Calculated properties

Experimentally, unstrained Ca3SiO (Pnma) has a volume of 20.98 Å³/atom (diffraction).
Q: What does r2SCAN give for Ca3SiO (space group Imma) (+0.5% [010] uniaxial strain)?
A: The mean atomic volume is 21.0 Å³/atom.

Task: estimate the MACE-MPA-0 (machine-learned potential) result for MoCo2Cu (space group I4/mmm).
Answer: mean atomic volume 11.9 Å³/atom

Task: estimate the r²SCAN+D3(BJ)-ATM result for W3VS6Se2 (space group P3m1) (at 4 GPa).
Answer: mean atomic volume 17.4 Å³/atom

As measured, C7H4NiO2S7 (C2/c) has a volume of 15.38 Å³/atom (diffraction).
Q: What does rVV10 give for C7H4NiO2S7 (space group C2/c)?
A: The mean atomic volume is 14.9 Å³/atom.

Task: estimate the r2SCAN result for La2SbS (space group Imma).
Answer: mean atomic volume 30.5 Å³/atom

As measured, Ge (Fd-3m) has a volume of 22.64 Å³/atom (298 K, diffraction).
Q: What does OFR2 give for bcc Ge?
A: The mean atomic volume is 18.3 Å³/atom.

Q: What does PBEsol give for Hf4Mn2Fe3Co3 (space group P-1)?
A: The mean atomic volume is 13.3 Å³/atom.

Task: estimate the r2SCAN result for MoP2 (space group Cmc21) (+0.8% (001) biaxial strain).
Answer: mean atomic volume 14.9 Å³/atom

In the lab, NbAs (I41md) shows a volume of 17.39 Å³/atom (diffraction).
Task: estimate the PBEsol result for NbAs (space group Pnma).
Answer: mean atomic volume 17.4 Å³/atom

In the lab, NbC (Fm-3m) shows a volume of 11.16 Å³/atom (diffraction).
Task: estimate the PBEsol result for NbC (space group F-43m).
Answer: mean atomic volume 13.8 Å³/atom

Q: What does r2SCAN give for Au6Sn5 (space group C2/c) (+1.5% (001) biaxial strain)?
A: The mean atomic volume is 22.7 Å³/atom.

Q: What does rev-vdW-DF2 give for SrLi4P2 (space group Cmmm)?
A: The mean atomic volume is 18.9 Å³/atom.

In experiments on NpB2 (P6/mmm), the volume is 11.49 Å³/atom (diffraction).
Q: What does PBEsol give for NpB2 (space group P6/mmm)?
A: The mean atomic volume is 10.4 Å³/atom.

Q: What does r2SCAN give for Sn3GeO8 (space group Immm)?
A: The mean atomic volume is 11.4 Å³/atom.

Q: What does PET-OMat-S (machine-learned potential) give for TiPt2Al (space group P4/mmm)?
A: The mean atomic volume is 15.1 Å³/atom.

Experiment gives GaAsO4 (P3121) a volume of 13.63 Å³/atom (293 K, diffraction).
Q: What does SevenNet-l3i5 (machine-learned potential) give for GaAsO4 (space group P21/c)?
A: The mean atomic volume is 10.0 Å³/atom.

Measurements on C6H6 (P21/c) at ambient pressure find a volume of 8.58 Å³/atom (296 K, diffraction).
Q: What does HSE06+D3 give for monoclinic benzene (C6H6) (external pressure of 3 GPa)?
A: The mean atomic volume is 7.9 Å³/atom.

Task: estimate the HSE06 result for CsNa2VO4 (space group I-42m).
Answer: mean atomic volume 17.0 Å³/atom

Q: What does HSE06 give for LaCu2O4 (space group I41/a)?
A: The mean atomic volume is 12.0 Å³/atom.

Q: What does r2SCAN give for PtNiCu2Al6 (space group P3m1)?
A: The mean atomic volume is 14.7 Å³/atom.

Task: estimate the mBEEF result for Co4AgPd (space group P4/mmm).
Answer: mean atomic volume 12.8 Å³/atom

When CuAlO2 (R-3m) is measured, the volume is 10.04 Å³/atom (diffraction).
Task: estimate the r2SCAN result for CuAlO2 (space group I-42d).
Answer: mean atomic volume 10.9 Å³/atom

Task: estimate the MACE-MPA-0 (machine-learned potential) result for Sr3Ga3Ge2TaO14 (space group P321).
Answer: mean atomic volume 14.1 Å³/atom

Q: What does vdW-DF give for MnCoZn2 (space group I4/mmm) (external pressure of 3 GPa)?
A: The mean atomic volume is 13.0 Å³/atom.